First-principles data

Within r2SCAN, the manganese cadmium oxide MnCd3O4 in P4/mmm, no. 123 is found to have a net moment of 0.00 μB per atom.
Within LDA, intermetallic FePt2Ni5 in P4/mmm, no. 123 (-1.5% isotropic strain within the (001) plane) is found to have a net moment of 0.78 μB per atom.
Within r2SCAN, the vanadium zinc germanide VZn2Ge in P4/mmm, no. 123 (in the unit cell of HfZn2Ge) is found to have a net moment of 0.54 μB per atom.
Experimentally, MnCoGe (hexagonal Ni2In-type, P63/mmc) has a saturation moment per atom of 0.9267 μB (literature measurement). Within PBE, hexagonal MnCoGe in P6_3/mmc, no. 194 (biaxially strained by +2.4% in the (0001) plane, cell otherwise fixed) is found to have a net moment of 1.08 μB per atom.
Within LDA, the bismuth ruthenium iron oxide Bi2RuFeO6 in R3, no. 146 (+3% [0001] uniaxial strain) is found to have a net moment of 0.40 μB per atom.
Experiment gives unstrained Fe0.5Ni0.5 (alloy, Fm-3m) a saturation moment per atom of 1.69 μB (experimental value quoted from Swartzendruber et al.). intermetallic FeNi in Pm-3m, no. 221 (in the unit cell of FePd) was studied in PBE, where its net moment equals 1.90 μB per atom.
Experimentally, unstrained GdTiGe (I4/mmm) has a saturation moment per atom of 2.333 μB (polycrystal, 10 K, saturation magnetisation). CeScSi-type GdTiGe (-2% isotropic strain within the (001) plane) was studied in r2SCAN, where its net moment equals 2.98 μB per atom.
Within PBEsol, HfVSe4 in Pc (+0.75% biaxial strain in the (001) plane) is found to have a net moment of 0.17 μB per atom.
Experimentally, unstrained MnAs (NiAs type, P63/mmc) has a saturation moment per atom of 1.7 μB (0 K). Within LDA, the manganese arsenide MnAs in Pnma, no. 62 (-1.5% isotropic strain within the (001) plane) is found to have a net moment of 0.74 μB per atom.
Within r2SCAN, ScMn6Sn6 in P6/mmm is found to have a net moment of 1.32 μB per atom.
Within r2SCAN, an ultrathin sheet of TiPO3 is found to have a net moment of 0.20 μB per atom.
Within r2SCAN, Pt4GeV in P-6m2, no. 187 (-2.4% isotropic strain within the (0001) plane) is found to have a net moment of 0.30 μB per atom.